DFT results

## wurtzite ZnS, uniaxial [1-100] strain of -1.5%
r2SCAN results
energy difference ΔE with respect to the unstrained lattice: 1.281 meV/atom
uniaxial tensile stress (negative in compression): -1.395 GPa

## SrK2SiS3Se in P1
r2SCAN0+SOC results
volume: 26.6 Å³/atom

## MgZnS2 in I41/amd
AM05 results
volume: 16.7 Å³/atom

## CuGaAl in F-43m
r2SCAN+rVV10 results
formation enthalpy: -0.16 eV atom⁻¹

## Gd2BiO2 in I4/mmm
HSE06 results
calculated band-gap energy: 0.00 eV

## Sc2ZrN in Immm
PET-OMAD-S (machine-learned potential) results
bulk modulus: 95 GPa

## In2Ga3P4Sb in R3m
r2SCAN results
remark: without LO-TO splitting
top zone-centre optical mode: 368 cm⁻¹

## Ca3In2Al in P4/mmm
SCAN results
density of states within about 0.2 eV of the Fermi energy: 0.456 states/eV per atom

## BaPd2Sn2 in C2/m, uniaxial [100] strain of +1.6%
MACE-MPA-0 (machine-learned potential) results
volume: 26.4 Å³/atom

## HgBi2F8 in C2/m
r2SCAN+rVV10 results
formation enthalpy: -2.33 eV atom⁻¹

## LiBiF4 in I41/amd
SevenNet-l3i5 (machine-learned potential) results
volume: 13.6 Å³/atom
observed: LiBiF4 (I41/a): volume = 13.25 Å³/atom (diffraction)

## ZrAgCuSn in F-43m
r2SCAN results
crystallographic density D_x: 8.717 g cm⁻³
⟨d_NN⟩: 2.868 Å
lattice parameter along the a axis: 6.623 Å
mean distance between the silver site and the 8 closest atoms: 2.868 Å

## Mg2Zr2Ga in I4/mmm
r2SCAN results
remark: without LO-TO splitting
top zone-centre optical mode: 238 cm⁻¹

## C15 YNi2, in the CmNi2 lattice
r2SCAN results
density of states within about 0.2 eV of the Fermi energy: 0.505 states/eV per atom
maximum atom-resolved spin moment: 0.000 μB

## Y2ScGaN4 in Pmmm
PET-MAD-S 1.6 (machine-learned potential) results
bulk modulus: 169 GPa

## Sr3SSe2 in P-3m1
BEEF-vdW results
volume: 30.6 Å³/atom

## In2Al2As3Bi in Amm2
HSE06 results
remark: doubtful: it includes the strain energy of another functional's geometry
formation enthalpy: -0.33 eV atom⁻¹

## zinc-blende MgSe in F-43m, -1.2% biaxial strain parallel to (001)
PET-OMAD-S (machine-learned potential) results
energy difference ΔE with respect to the unstrained lattice: 0.768 meV/atom
⟨σ_∥⟩ (tension positive): -0.398 GPa

## B5P3Sb2 in R3m
HSE06 results
volume: 14.0 Å³/atom

## CaNi2InZn2 in P-3m1
PBEsol results
bulk modulus: 73 GPa

## K2MgGeSe2S2 in C2
PBEsol results
static dielectric constant ε_0: 8.6

## Ti2Rh4SiGe in Cmmm, -0.75% biaxial strain parallel to (001)
PBEsol results
frequency of the lowest Γ-point optical mode (negative values denote imaginary frequencies): 27.60 cm⁻¹

## InCu2Bi in Pmmn
HSE06 results
density of states within about 0.2 eV of the Fermi energy: 0.320 states/eV per atom

## MgWS4 in P2/c
r2SCAN results
formation enthalpy: -0.78 eV atom⁻¹